DFT results

| compound | symmetry | system | functional | remark | calculated band gap [eV] | measured |
|---|---|---|---|---|---|---|
| cubic BaCl2 | - | +1.5% uniaxial strain parallel to [001] | GW (G₀W₀@PBE) | - | 7.76 | - |
| InAlSb2 | Pmn21 | - | HSE06@PBE | - | 1.09 | - |
| CdMgC2S6 | R-3 | +0.5% biaxial strain in the (0001) plane | revTPSS | - | 1.05 | - |
| HfTiO4 | I-4m2 | biaxially strained by +2.4% in the (001) plane, cell otherwise fixed | GW (G₀W₀@PBE) | - | 3.84 | HfTiO4 (orthorhombic, Pbcn): optical gap 3.42 eV (film, annealed, indirect allowed transition, XPS Hf:Ti 0.38:0.62, optical absorption) |
| CsGaOS | Pmm2 | - | TPSS | - | 0.43 | - |
| Lu2O3 | R-3 | - | PBE0@PBE | - | 6.57 | Lu2O3 (Ia-3): band gap 5.5 eV (optical edge) |
| InGaAs2 | P3m1 | (11-20)-plane biaxial strain: -0.75% | hybrid DFT (HSE06) | - | 0.44 | Ga0.5In0.5As (alloy): band gap 0.8 eV (polycrystal, 100 K, direct, n = 5e16 to 2.5e18 cm-3, photoconductivity) |
| ScAlO3 perovskite | - | (001)-plane biaxial strain: +2.4% | BLYP | - | 4.62 | - |
| NaS | P-62m | pressure: 6 GPa | HSE06@PBE | - | 1.77 | - |
| Mo2ReS3Se3 | - | sheet, -1% biaxial strain in its plane | PW91 | - | 0.00 | - |
| SiS2 | P6_222 | - | HSE06@PBE | - | 3.13 | - |
| Zn2Sn2C3 | R3m | - | DFT-PBEsol | - | 0.00 | - |
| TaTi3Si4 | Pmmm | (100)-plane biaxial strain: +0.5% | DFT-PBE | - | 0.00 | - |
| Li8PbO6 | R-3 | - | PBE0 | - | 4.44 | - |
| Be3ZnO4 | Amm2 | +1.5% uniaxial strain along [010] | GW (G₀W₀@PBE) | - | 5.86 | - |
| KYPt2As2 | Pmm2 | - | DFT-PBE | - | 0.00 | - |
| MnS | P6_3mc | pressure: 2 GPa | DFT (LDA) | doubtful | 0.00 | - |
| kyanite (Al2SiO5) | P-1 | - | HSE06@PBE | - | 7.73 | band gap 9.4 eV (kyanite, 300 K, normal-incidence specular reflectance) |
| YSbO4 | I4_1/amd | - | DFT (r2SCAN) | - | 3.09 | - |
| InGaTe2 | P-3m1 | - | PBEsol+D3 | - | 0.00 | - |
| SnGe3Si8 | P3m1 | - | B3LYP | doubtful: the step to a band edge, which was taken from another method's bands, may not hold here | 1.20 | - |
| SiGe | P3m1 | (0001)-plane biaxial strain: +2.4% | GW (G₀W₀@PBE) | doubtful: the step to a band edge, which was taken from another method's bands, may not hold here | 0.63 | Si0.5Ge0.5 (alloy, amorphous): optical gap 1.43 eV (film, hydrogenated a-Si,Ge:H, about 50 at.% Ge, magnetron sputtered, Tauc plot) |
| WMo3N4 | P-3m1 | - | RPBE | - | 0.00 | - |
| Ag2Li2Cl3Br | Pmm2 | - | PBE+D3 | - | 2.03 | - |
| SnSSe | C2/m | - | DFT (LDA) | - | 0.55 | SnSSe (alloy, P-3m1): band gap 1.59 eV (nanostructure, diffuse reflectance) |
| Na3ScF2I4 | I4/mmm | - | MS2 | - | 3.13 | - |
| Cd6S3Se2Te | P3m1 | - | hybrid DFT (HSE06) | - | 0.71 | - |
| ZrSnP2Cl2 | - | sheet | hybrid DFT (HSE06) | - | 1.08 | - |
| Sb4GaVO10 | Cm | - | r2SCANh | - | 3.06 | - |
| TiPd2Cd | P4/mmm | - | DFT-PBEsol | - | 0.00 | - |
| SnO2 | P-3m1 | - | PBE+D3 | - | 1.80 | SnO2 (phase not stated): band gap 3.6 eV (macroscopic bulk) |
| H4Pb2CuO4Cl2 | P4mm | +2% biaxial strain in the (001) plane | DFT-PBEsol | doubtful: the gap is so narrow that the bands may be crossed or inverted | 0.06 | - |